GGA-PBEsol predicts that NaBiS2 (R-3m) (+1.5% biaxial strain in the (0001) plane) has a strain energy of 2.853 meV/atom and an average in-plane normal stress (+ tensile, − compressive) of 1.377 GPa. r²SCAN+rVV10 predicts that Al$_{2}$InN$_{3}$ (Cmc2$_{1}$) (ε_[001] = +1.5%, uniaxial) has a m$_{e}$* of 0.25 mₑ. PET-OMat-S (machine-learned potential) predicts that AlScN$_{2}$ (R3m) (biaxial ε$_{∥}$ = +1.5%, (10-10) plane) has a strain energy of 5.405 meV/atom and an average in-plane normal stress (+ tensile, − compressive) of 4.452 GPa. RPBE predicts that CeNiSn (P63/mmc) (remark: doubtful: it includes the strain energy of another functional's geometry) has a ΔE$_{f}$ of -0.51 eV atom⁻¹. GGA-PBEsol gives Co$_{2}$NCl (P-4m2) a mass per unit volume of 5.707 g/cm³, an average distance from each atom to its closest neighbor of 1.917 Å, an a of 2.945 Å, a c-axis lattice parameter of 5.613 Å and a mean bond length between the Co site and its 2 nearest neighbours of 1.777 Å. SevenNet-0 (machine-learned potential) gives ZrNbCl6 (Fm-3m) a ΔE$_{f}$ of -1.26 eV atom⁻¹. GGA-PBEsol predicts that natroxalate (NaCO2) (+1% uniaxial strain parallel to [010]) has a m$_{e}$* of 2.78 mₑ. r²SCAN+rVV10 predicts that Ni$_{3}$Fe$_{2}$Mn (P4/mmm) (biaxial ε$_{∥}$ = +0.8%, (001) plane) has a D(E) averaged from about 0.2 eV below to about 0.2 eV above E$_{F}$ of 0.546 states/eV per atom, a spin polarisation of the electronic states near the Fermi level of -37.37 % and a highest spin moment of any atom of 3.278 μ_B. GGA-PBEsol gives Al$_{6}$TaTi (C2/m) a mean atomic volume of 15.6 Å^3/atom. PET-OMAD-S (machine-learned potential) gives rock-salt BeTe a bulk modulus B$_{0}$ of 61 GPa. When BeTe (zinc blende (B3), F-43m) is measured, the bulk modulus is 66.8 GPa (powder, 300 K). PET-OMat-S (machine-learned potential) predicts that In$_{2}$TlP$_{3}$ (I-4m2) has a bulk modulus B$_{0}$ of 54 GPa. BLYP predicts that SnMn$_{2}$CdO$_{6}$ (R3) has a ΔE$_{f}$ of -1.56 eV atom⁻¹. r²SCAN gives Mn$_{3}$CoSrO$_{8}$ (R-3m) a net magnetic moment μ of 0.92 μB per atom. RPBE predicts that cubic NbC has a D(E) averaged from about 0.2 eV below to about 0.2 eV above E$_{F}$ of 0.376 states/eV per atom and a Fermi velocity averaged over the Fermi surface of 7.936 10⁵ m/s. PET-MAD-S 1.6+D3(BJ) (machine-learned potential) gives ScMgSe$_{2}$I (I-4m2) a mean atomic volume of 29.0 Å^3/atom. PBE+D3(BJ) predicts that ZrHfSe$_{4}$ (C2/m) (ε_[100] = -2%, uniaxial) has a mean atomic volume of 24.0 Å^3/atom. r²SCAN+D3(BJ) predicts that ZrI4 (P2/c) (remark: doubtful) has a m$_{e}$* of 1.77 mₑ. r²SCAN gives CdY (Pm-3m) a D(E) averaged from about 0.2 eV below to about 0.2 eV above E$_{F}$ of 0.855 states/eV per atom and a Fermi velocity averaged over the Fermi surface of 4.251 10⁵ m/s. PET-MAD-S 1.6 (machine-learned potential) predicts that BiTaSe4 (C2/c) (remark: doubtful: it relaxed to a cell whose proportions differ from the given one's by over 8%) has a lowest zone-center optical phonon frequency (negative if imaginary) of 31.28 1/cm. GGA-PBEsol predicts that Ta$_{2}$AgLiO$_{6}$ (R3) (biaxial ε$_{∥}$ = -0.5%, (0001) plane) has a lattice strain Δd/d$_{0}$ of the (0001) planes of 0.413 %. PBE+D3(BJ) gives Al$_{2}$MgS$_{2}$Se$_{2}$ (R-3m) (biaxial ε$_{∥}$ = -1.6%, (0001) plane) (remark: without LO-TO splitting) an ω$_{max}$(Γ) of 583 1/cm. r²SCAN gives CuAgRu (P3m1) (remark: doubtful: it includes the strain energy of another functional's geometry) a ΔE$_{f}$ of 0.36 eV atom⁻¹. DFT-LDA predicts that NiAgSbCl (R3m) has a D(E) averaged from about 0.2 eV below to about 0.2 eV above E$_{F}$ of 0.559 states/eV per atom and a Fermi velocity averaged over the Fermi surface of 3.422 10⁵ m/s. LAK predicts that Al$_{2}$AsSb (R3m) has an orientationally averaged effective hole mass (harmonic average) of 0.234 mₑ.